DFT results

Q: What does SevenNet-l3i5 (machine-learned potential) give for yttrium orthotantalate (space group Cmc2_1, No. 36) (remark: without LO-TO splitting)?
A: The highest phonon wavenumber at q = 0 (without LO–TO splitting) is 884 1/cm.
In experiments on YTaO4 (C2/c), the highest zone-centre phonon is 825 cm⁻¹ (powder, Raman at room temperature).

Q: What does PBEsol give for CuNi4Sc (space group F-43m, No. 216)?
A: The average volume per atom is 12.1 A^3/atom.

Task: estimate the HSE06 result for SrMg3O4 (space group Cmmm, No. 65).
Answer: mass density 4.119 g/cm3, mean NN distance 2.182 Å, a-axis length 6.380 Å, b-axis length 8.983 Å, unit-cell edge length c 3.159 Å and average distance from the Mg site to its 6 nearest neighbors 2.206 Å

Q: What does PBEsol give for plutonium(III) chloride (space group P6_3/m, No. 176) ((0001) plane strained biaxially by +1.5%) (remark: without LO-TO splitting)?
A: The highest phonon wavenumber at q = 0 (without LO–TO splitting) is 234 1/cm.

Task: estimate the r²SCAN result for Pd3Sr2Ge (space group R-3m, No. 166).
Answer: C33 143.1 GPa, C44 11.95 GPa, polycrystalline Poisson's ratio ν (Hill average) 0.366, longitudinal wave velocity of the polycrystalline aggregate 3.895 km s⁻¹, speed of sound (shear waves, polycrystal) 1.791 km s⁻¹ and elastic Debye temperature θ_D 220.1 K

Q: What does PET-OMAD-S (machine-learned potential) give for RuLaK2O6 (space group Fm-3m, No. 225)?
A: The lowest optical phonon frequency at Γ (imaginary shown as negative) is -70.81 1/cm.

Task: estimate the PET-OMAD-S (machine-learned potential) result for Y2O2Te (space group I4/mmm) (+1.6% biaxial strain in the (110) plane, other dimensions held).
Answer: ΔE vs. the undeformed cell 5.335 meV/atom and avg. in-plane stress (+ = tension) 2.715 GPa

Task: estimate the GAM result for Al2NiPt (space group Fm-3m, No. 225).
Answer: lowest optical phonon frequency at Γ (imaginary shown as negative) 146.8 1/cm

Q: What does MACE-MPA-0 (machine-learned potential) give for GaHg3Sr (space group I4mm, No. 107) (remark: without LO-TO splitting)?
A: The highest phonon wavenumber at q = 0 (without LO–TO splitting) is 145 1/cm.

Q: What does PET-OMat-S (machine-learned potential) give for GaIn3As2BiSb (space group Cm, No. 8)?
A: The lowest optical phonon frequency at Γ (imaginary shown as negative) is 25.89 1/cm.

Task: estimate the Stillinger-Weber (force field) result for Cd4ZnSe2Te3 (space group R3m).
Answer: C44 21.97 GPa, polycrystalline Poisson's ratio ν (Hill average) 0.295, longitudinal wave velocity of the polycrystalline aggregate 3.720 km s⁻¹, speed of sound (shear waves, polycrystal) 2.006 km s⁻¹ and elastic Debye temperature θ_D 214.2 K

Task: estimate the LC-ωPBE result for HfAg3F7 (space group Cm, No. 8).
Answer: computed energy band gap 9.65 eV